Compound  Space group  Case  Functional  Result  experiment
lanarkite-type Pb₂O(SeO₄)  -  -  HSE06 hybrid DFT  electronic permittivity 3.77; lowest optical vibration at Γ 19 cm⁻¹; highest vibration at Γ, with the longitudinal shift 927 cm⁻¹  -
Ta2O5  I-4  -  HSE06 hybrid DFT  theoretical least direct gap 4.52 eV; density 7.67 g/cm³  Ta2O5 (Amm2): band gap = 4.0 eV (powder, diffuse reflectance); Ta2O5 (phase not stated): density = 8.02 g/cm³
thallium(I) borohydride (TlBH₄)  F4̄3m  -  r2SCAN+rVV10  formation energy -0.1 eV/atom  -
Th₂Si(P₂O₇)₃  P6₃/m  -  r2SCAN meta-GGA  density 3.68 g/cm³; energy above competing phases 21 meV/atom; cohesive energy 6.03 eV/atom  -
HfTaSb  I4/mmm  -  r2SCAN meta-GGA  magnetic moment 0.0 μB/atom  -
Li₃Ge₄Cl₁₁  P1̄  -  the Bethe-Salpeter equation (on r2SCAN's bands)  binding energy of the lowest singlet exciton by the Bethe-Salpeter equation 0.799 eV; height of the first bright exciton above the lowest singlet 0.000 meV; separation of the lowest singlet from the first that isn't dark 0.000 meV; total oscillator strength of the first bright exciton 6.22 per nm³; best-polarised oscillator strength of the first bright exciton 18.7 per nm³; height of the lowest singlet exciton above the lowest triplet 400.6 meV  -
SrInGaP₂  P6₃mc  -  r2SCAN meta-GGA  formation energy -0.8 eV/atom  -
cesium silver antimony iodide double perovskite  -  -  r2SCAN meta-GGA  electronic permittivity by r2SCAN 6.78  -
HfNiRh₆  P4/mmm  -  r2SCAN meta-GGA  magnetic moment 0.2 μB/atom  -
MgPdSn  Pnma  -  r2SCAN meta-GGA  volume 21 Å³/atom  -
Na₅AgTe₃  I4̄m2  -  r2SCAN+rVV10  magnetic moment 0.0 μB/atom  -
ordered AuGa₀.₅Al₁.₅  P4̄m2  -  r2SCAN meta-GGA  share of sunlight that a flat surface absorbs 30 %; plasmonic quality −ε1/ε2 at 633 nm 0.95; reflectance at 633 nm 58 %; transmittance of daylight through a film 10 nm thick 56 %; contrast of the reflectance between polarisations at 633 nm 2 points; ratio of the second-greatest to the greatest of the three principal plasma energies 1  -
NaLi₆TaO₆  R3̄m  -  r2SCAN meta-GGA  volume 10 Å³/atom  -
PtWO₄  Cmm2  -  r2SCAN+rVV10  magnetic moment 0.0 μB/atom  -
CoTeSeBr₂  Pm  wavelength: 1064, thickness: 10  r2SCAN+rVV10  yellowness b* 14; chroma C* 15; share of sunlight that a flat surface absorbs 59 %; transmittance of daylight through a film 10 nm thick 51 %; width of the hyperbolic range of photon energy 1.21 eV; contrast of the reflectance between polarisations at 1064 nm 56 points  -
Na₂CdSe₂  Cmc2₁  -  HSE06 hybrid DFT  theoretical least direct gap 2.21 eV  -
Li₃TiS₃Br  Amm2  -  r2SCAN+rVV10  volume 17 Å³/atom  -
LiCu₂S₂  P4̄m2  -  DFT (PBEsol)  resistivity at 300 K 39 μΩ cm  -
Nb₆NiPd  Pm3̄  -  r2SCAN+rVV10  magnetic moment 0.0 μB/atom  -
elpasolite Rb₂KGaF₆  Fm3̄m  -  r2SCAN meta-GGA  magnetic moment 0.0 μB/atom  -
Cs₂KBiCl₆  R3̄  -  r2SCAN, of the electrons alone  birefringence 0.001; refractive index 1.673  -
rock-salt thorium monocarbide  Fm3̄m  -  DFT (PBEsol)  resistivity at 300 K of a square wire 8 nm wide 49.1 μΩ cm  -
Na₂ZnGeO₄  Pc  -  r2SCAN+rVV10  density 3.94 g/cm³; energy above competing phases -17 meV/atom; cohesive energy 4.34 eV/atom  -
GaSiAs  P3m1  -  r2SCAN meta-GGA  density 4.38 g/cm³; cohesive energy 3.71 eV/atom  -